Calculated properties

Task: estimate the PET-OMat-S (machine-learned potential) result for beta-MnNi.
Answer: elastic constant C44 98.51 GPa and Poisson's ratio (Hill average) 0.362

Q: What does PET-MAD-S 1.6 (machine-learned potential) give for Ba2ZrTiO6 [P4/mmm] (+2% uniaxial strain along [110])?
A: The energy relative to the unstrained cell is 4.299 meV/atom and the uniaxial stress, positive in tension is 4.862 GPa.

Task: estimate the GGA-PBEsol result for Ga₃InN₄ [P3m1].
Answer: calculated band gap 0.39 eV
In the lab, Ga3InN4 (alloy, P63mc) shows a band gap of 2.55 eV (film, 105 nm, 295 K, optical transmission).

Task: estimate the Tersoff (force field) result for 51R-carborundum [R3m] (biaxial ε∥ = +4.5%, (0001) plane).
Answer: energy relative to the unstrained cell 70.12 meV/atom and mean in-plane stress, positive in tension 22.61 GPa

Q: What does r2SCAN meta-GGA give for Li2TaNbO6 [R3] (at 8 GPa)?
A: The lowest optical phonon at the zone centre (negative if imaginary) is 162.3 cm⁻¹, the mean electronic relative permittivity is 4.885, the long-wavelength refractive index (mean over directions) is 2.210 and the birefringence (extraordinary less ordinary index) is -0.010.

Task: estimate the GGA-PBEsol result for YHF₂ [P4/mmm].
Answer: bulk modulus 60 GPa

Q: What does GGA-PBEsol give for hcp hafnium metal?
A: The volume is 21.5 Å³/atom.
Measurements on it find a volume of 22.38 Å³/atom (diffraction).

Task: estimate the GGA-PBE result for InZn₂PO₂ [I4/mmm].
Answer: formation energy -0.76 eV/atom

Q: What does DFT-LDA give for LiCaAlP2 [Pmmm]?
A: The lowest optical phonon at the zone centre (negative if imaginary) is 60.62 cm⁻¹.

Task: estimate the r²SCAN+rVV10 result for W2Mo2Se3Te5 [Pm] (+0.5% uniaxial strain along [010]).
Answer: calculated band gap 0.00 eV

Task: estimate the MACE-MPA-0 (machine-learned potential) result for FeTa₄Te₄Se₄ [F4̄3m] (remark: not the ground state).
Answer: lowest optical phonon at the zone centre (negative if imaginary) 56.13 cm⁻¹

Q: What does GGA-PBEsol give for Fe4CoNi3 [I4/mmm] (+3% uniaxial strain along [001])?
A: The lattice constant a is 4.902 Å, the lattice constant c is 7.187 Å, the density is 8.816 g/cm³, the mean distance to the nearest neighbour is 2.451 Å, the shortest distance from Ni to its first shell of neighbours is 2.451 Å and the longest distance from Ni to its first shell of neighbours is 2.496 Å.